Calculated properties

[r2SCAN meta-GGA] AlYPd2 in P4/mmm: direction-averaged ωp = 5.870 eV, unscreened plasma energy in the basal plane = 5.825 eV, c-axis Drude plasma frequency = 5.959 eV, direction-averaged ρλ = 10.45 10⁻¹⁶ Ω m², basal-plane ρλ = 10.73 10⁻¹⁶ Ω m², bulk resistivity × MFP, c direction = 9.917 10⁻¹⁶ Ω m²
[r2SCAN meta-GGA] rhombohedral Mg2SrSb2O8 in R-3: lowest optical-branch frequency at the BZ center (negative for an imaginary mode) = -71.42 cm-1, mean high-frequency relative permittivity = 3.419, n∞ (orientational average) = 1.849, Δn (ne − no) = -0.018
[r2SCAN meta-GGA] monoclinic CdAg2GeTe3Se in Cm: volume per atom = 30.7 Å3/atom
[HSE06 hybrid DFT] tetragonal HgMgTe2 in I-42d: volume per atom = 34.5 Å3/atom
[r2SCAN meta-GGA] tetragonal Rh2BaGeAs in I4mm, (001)-plane biaxial strain: +3%: lowest optical-branch frequency at the BZ center (negative for an imaginary mode) = 75.66 cm-1
[r²SCAN+D3(BJ)] rhombohedral MgCaAsCl in R-3m: volume per atom = 24.2 Å3/atom
[r²SCAN+SOC] rhombohedral Ga3WHf2 in R-3m: average DOS within approximately ±0.2 eV of the Fermi level = 0.464 states/eV per atom
[HSE06 hybrid DFT] trigonal Al2TaTi3N2 in P3m1: average DOS within approximately ±0.2 eV of the Fermi level = 0.317 states/eV per atom
[HSE06+D3] orthorhombic silicon disulfide in Ibam, ε_[100] = -3%, uniaxial: lattice constant a = 5.398 Å, b lattice parameter = 10.35 Å, length of lattice vector c = 5.533 Å, density = 1.982 g/cm^3, ⟨dNN⟩ = 2.125 Å, shortest bond length from Si to its first coordination sphere = 2.125 Å [measured: SiS2 (Ibam): a = 5.564 Å (structure determination, on the paper's own axes); unstrained SiS2 (orthorhombic, Ibam): density 2.02 g/cm³]
[PET-OMAD-S (machine-learned potential)] monoclinic PbMgP2O8 in C2/m: bulk modulus K = 72 GPa
[HSE06+BSE] Mg3ZnO4 in Cmmm, +2.4% biaxial strain in the (001) plane: n at 589 nm including e–h interaction = 1.923
[r2SCAN meta-GGA] tetragonal BaTeSe2 in P4mm, (001)-plane biaxial strain: +1%: ΔE vs. the undeformed cell = 2.750 meV/atom, average in-plane normal stress (+ tensile, − compressive) = 1.353 GPa
[r²SCANh] FrOsF6 in R-3m, -1% biaxial strain in the (10-10) plane: volume per atom = 19.3 Å3/atom
[MACE-MPA-0 (machine-learned potential)] fct iron platinum: volume per atom = 14.1 Å3/atom [measured: volume 13.70 Å³/atom (diffraction)]
[PET-OMat-S (machine-learned potential)] cubic CoMnTe in F-43m, ε_[111] = +1.5%, uniaxial: volume per atom = 17.0 Å3/atom
[DFT (PBEsol)] rhombohedral TiMgN2 in R-3m, under an applied pressure of 4.5 GPa: volume per atom = 9.5 Å3/atom
[DFT (PBEsol)] NaLiS in F-43m: electron band mass = 0.32 m_e
[PET-OMat-S (machine-learned potential)] cubic BiOsNb in F-43m (remark: without LO-TO splitting): maximum zone-center phonon frequency (no LO-TO splitting) = 173 cm-1
[DFT (PBEsol)] HfRu2P2 in I4/mmm: basal-plane ρλ = 15.10 10⁻¹⁶ Ω m², bulk resistivity × MFP, c direction = 9.656 10⁻¹⁶ Ω m², Voigt-Reuss-Hill Poisson ratio ν_VRH = 0.324, speed of sound (longitudinal, polycrystalline) = 5.942 km s⁻¹, polycrystalline shear wave velocity = 3.033 km s⁻¹, Debye temperature (elastic) = 416.9 K
[DFT-LDA] tetragonal zinc aluminum selenide in I-42m (remark: doubtful: it includes the strain energy of another functional's geometry): formation energy from the elements = -0.79 eV atom⁻¹
[r2SCAN meta-GGA] tetragonal RuNbV2 in P4/mmm: average DOS within approximately ±0.4 eV of the Fermi level = 0.627 states/eV per atom, highest Γ-point phonon frequency of the simulation cell = 313.0 cm-1
[AM05] cubic PtPdCr6N2 in Fm-3m: average DOS within approximately ±0.2 eV of the Fermi level = 1.424 states/eV per atom
[r²SCAN-L] orthorhombic copper carbodiimide in Cmcm (remark: doubtful: a missing or small moment may come from starting with too little spin, or none): average DOS within approximately ±0.4 eV of the Fermi level = 0.540 states/eV per atom
[r2SCAN meta-GGA] cubic rhenium trioxide: volume per atom = 13.1 Å3/atom [measured: volume 13.02 Å³/atom (diffraction)]
[DFT (PBEsol)] tetragonal AlZnSr4 in P4/mmm: volume per atom = 35.9 Å3/atom
[r²SCAN+D3(BJ)-ATM] ZB indium phosphide, ε_[110] = +0.8%, uniaxial: volume per atom = 25.6 Å3/atom [measured: unstrained InP (F-43m): volume 25.27 Å³/atom (diffraction)]
[LDA (VWN)] tetragonal PtTa7 in I4/mmm, ε_[100] = -1.5%, uniaxial: average DOS within approximately ±0.2 eV of the Fermi level = 0.701 states/eV per atom
[r2SCAN meta-GGA] Mg2Zn3CdSe6 in P1: formation energy from the elements = -1.03 eV atom⁻¹
[HSEsol] VPt5 in Cmmm: average DOS within approximately ±0.2 eV of the Fermi level = 0.585 states/eV per atom, spin polarization near the Fermi level = 23.91 %, largest atomic spin magnetic moment = 1.842 μB
[QSGW] InAl2GaAs2Sb2 in Pm, +1.5% biaxial strain in the (010) plane: calculated Eg^dir = 1.032 eV
[HSE06 hybrid DFT] rhombohedral barium carbonate in R3m, (0001)-plane biaxial strain: +1%: lattice constant a = 5.389 Å, length of lattice vector c = 9.152 Å, density = 4.271 g/cm^3, ⟨dNN⟩ = 1.577 Å, shortest bond length from Ba to its first coordination sphere = 2.736 Å, distance from Ba to its farthest first-shell neighbor = 2.891 Å [measured: unstrained BaCO3 (witherite, Pnma): density 4.3 g/cm³]
[DFT (PBEsol)] Li2BaAsP in I4mm: lowest optical-branch frequency at the BZ center (negative for an imaginary mode) = 86.83 cm-1